Simulation summary

In the lab, bulk CaSiN2 (Pbca) shows an optical gap of 4.5 eV (at an unstated temperature, by diffuse reflectance). At the HSEsol level, the CaSiN₂(110) surface [I4̄2d, no. 122] (t_film = 5.5 Å) shows a calculated smallest direct gap of 3.603 eV. According to DFT (LDA), Cd_Mg (site 2 of 5) in SnInMg₁₄ [P4/mmm, no. 123] (substitution level 1/28) has a density of states N(E) averaged over approximately EF ± 0.4 eV of 0.403 states/eV per atom. At the DFT (r2SCAN) level, Al₄Cu₃PdLa₂ [C222, no. 21] shows a density of states N(E) averaged over approximately EF ± 0.4 eV of 0.614 states/eV per atom. At the hybrid DFT (HSE06) level, Ru4Si3Ge3 [C222] shows a calculated band-gap energy of 0.84 eV. According to rev-vdW-DF2, Np₂O₂IBr [Imma, no. 74] (remark: doubtful: the cell and its end members may not have kept one structure) has a ΔH_mix relative to NpOI (P4/nmm) and NpOBr (P4/nmm) of 7.698 meV per atom. At the DFT (r2SCAN) level, Zr_Nb (site 2 of 2) in Nb₂TiPtS₈ [P3m1, no. 156] (substitution level 1/8) shows a density of states N(E) averaged over approximately EF ± 0.4 eV of 0.339 states/eV per atom. At the DFT (r2SCAN) level, In_Ge (next to 1 Ga and 2 Ge) in Ga₂Ca₃Ge₄ [C2/m, no. 12] (substitution level 1/12) shows a ΔE_sub of 0.34 eV. At the BEEF-vdW level, the Zn₄LaMg₂(100) surface [I4/mmm, no. 139] (t_film = 6.9 Å) (remark: doubtful: it includes the strain energy of another functional's geometry) shows a surface energy of 1.00 J/m². According to DFT-PBEsol, neutral V_Cl in cubic FeAgCs₂Cl₆ (40-atom simulation cell, with respect to the elemental phases) (remark: not the ground state) has an E_f of 1.39 eV. When undoped GaCuS2 (chalcopyrite, I-42d) is measured, the band gap is 2.53 eV (298 K, direct). According to DFT-PBEsol, Hf_Cu in chalcopyrite GaCuS₂ (substitution level 1/8) (remark: doubtful: the moment doesn't fit the electron count, so bands are partly filled on this k-mesh) has a calculated width of the largest electronic gap close to EF of 0.673 eV and a calculated gap between the highest occupied and lowest unoccupied levels of 0.000 eV. According to DFT (r2SCAN), neutral V_O in BiSO [I4/mmm, no. 139] (30-atom simulation cell, with respect to the elemental phases) has an E_f of 3.61 eV. At the MACE-MPA-0 (machine-learned potential) level, the (0001) surface of Rh7Pt2 [P-31m] (13.2 Å film) shows a surface energy of 2.06 J/m². At the DFT (r2SCAN) level, neutral Te_Cr in Cr₂PdTe₄ [I4₁/amd, no. 141] (supercell of 28 atoms) shows an average nearest-neighbor outward relaxation at the defect site of 0.231 Å and a largest displacement of a host atom of 0.264 Å. At the DFT-PBEsol level, Nb₄Ba₅O₁₅ [P3̄m1, no. 164] shows a formation energy from the elements of -3.07 eV per atom. According to DFT-PBEsol, Al₂MgSe₄ [I4̄2m, no. 121] has an orientationally averaged electronic relative permittivity εr,∞ of 5.756, a n∞ (orientational average) of 2.399 and a double refraction (ne − no) of -0.088. According to DFT-PBEsol, Cu_Ni in Au₆NiMg [P4/mmm, no. 123] (substitution level 1/4) has a unit cell dimension a of 5.675 Å, a unit-cell edge length c of 4.014 Å, an average bond length at the dopant site (12 nearest neighbors) of 2.833 Å and a ΔV_atom/V_atom of 0.221 %. According to DFT (r2SCAN), Pd₉MnSc₂ [P4/mmm, no. 123] has a unit cell dimension a of 3.953 Å and a unit-cell edge length c of 11.85 Å. At the DFT (LDA) level, Co_Pd in InPd₄Sr [F4̄3m, no. 216] (substitution level 1/16) (remark: doubtful: it includes the strain energy of another functional's geometry) shows a ΔE_sub of 1.39 eV. At the DFT (r2SCAN) level, neutral Au_Pd in AuPd₂ [I4/mmm, no. 139] (supercell of 27 atoms) shows a density of states N(E) averaged over approximately EF ± 0.4 eV of 1.077 states/eV per atom. According to hybrid DFT (HSE06), the SnPb₄Te₅(100) surface [I4/mmm, no. 139] (t_film = 4.5 Å) (remark: doubtful: it includes the strain energy of another functional's geometry) has a surface energy of 0.17 J/m². At the PBEsol+U+SOC level, the FeLaF₆(001) surface [Fm3̄m, no. 225] (t_film = 4.3 Å) shows a VBM depth below vacuum of 7.25 eV. At the HLE16 level, Sr_K in Fe₂K₂Rb₄O₅ [Cm, no. 8] (substitution level 1/4) (remark: doubtful: the moment doesn't fit the electron count, so bands are partly filled on this k-mesh) shows a total spin magnetic moment of the cell of 7.181 μB and a largest local spin magnetic moment μ_spin of 3.404 μB. When Cu3Ge (Pmmn) is measured, the work function is 4.47 eV (epitaxial film on sapphire, average value, Kelvin probe force microscopy). At the HISS level, the Cu₃Ge(100) surface [I4/mmm, no. 139] (t_film = 11.0 Å) shows an E_vac − EF of 4.70 eV. According to hybrid DFT (HSE06), the InPt₂Mg(100) surface [I4/mmm, no. 139] (t_film = 8.3 Å) (remark: doubtful) has a density of states N(E) averaged over approximately EF ± 0.2 eV of 0.317 states/eV per atom. According to r2SCANh, a neutral Ga vacancy in BiGaO3 [P21/c] (40-atom cell) has a calculated width of the largest electronic gap close to EF of 1.996 eV, a calculated gap between the highest occupied and lowest unoccupied levels of 0.938 eV, a total spin magnetic moment of the cell of 1 μB and a largest local spin magnetic moment μ_spin of 0.202 μB. According to SevenNet-0 (machine-learned potential), Al2SiTe [I-42d] has a Voigt–Reuss–Hill shear modulus of 15.27 GPa, an isotropic Young's modulus in the Voigt–Reuss–Hill (VRH) scheme of 41.45 GPa, a C11 of 69.50 GPa, a C12 of 45.14 GPa, a C13 of 40.74 GPa and a C33 of 51.97 GPa. At the hybrid DFT (HSE06) level, neutral V_In (site 2 of 2) in Al₂In₂P₃As [P3m1, no. 156] (32-atom simulation cell, with respect to the elemental phases) (remark: doubtful: it includes the strain energy of another functional's geometry) shows an E_f of 4.78 eV. At the HISS level, neutral V_Ru (next to 6 Ru, 6 Sc and 2 Ti) in Ru₆TiSc₅ [Cmmm, no. 65] (supercell of 36 atoms) shows a density of states N(E) averaged over approximately EF ± 0.4 eV of 0.449 states/eV per atom. At the DFT (r2SCAN) level, neutral V_Ba (next to 1 Ge and 3 Si) in ordered Ba₂Si₀.₅Ge₀.₅ [R3̄m, no. 166] (24-atom simulation cell, with respect to the elemental phases) shows an E_f of 2.08 eV. At the hybrid DFT (HSE06) level, Pt_Ga in Ga₂Se₂Te [I4₁md, no. 109] (substitution level 1/16) shows a calculated width of the largest electronic gap close to EF of 1.125 eV, a calculated gap between the highest occupied and lowest unoccupied levels of 1.125 eV, a total spin magnetic moment of the cell of 1 μB and a largest local spin magnetic moment μ_spin of 0.336 μB. According to hybrid DFT (HSE06), the Ag₆La₅Sr(010) surface [Cmmm, no. 65] (t_film = 8.0 Å) (remark: doubtful: it includes the strain energy of another functional's geometry) has a surface energy of 0.82 J/m². At the r2SCAN+SOC level, the InAuTe₂(001) surface [I4̄2m, no. 121] (t_film = 6.9 Å) shows a surface energy of 0.09 J/m².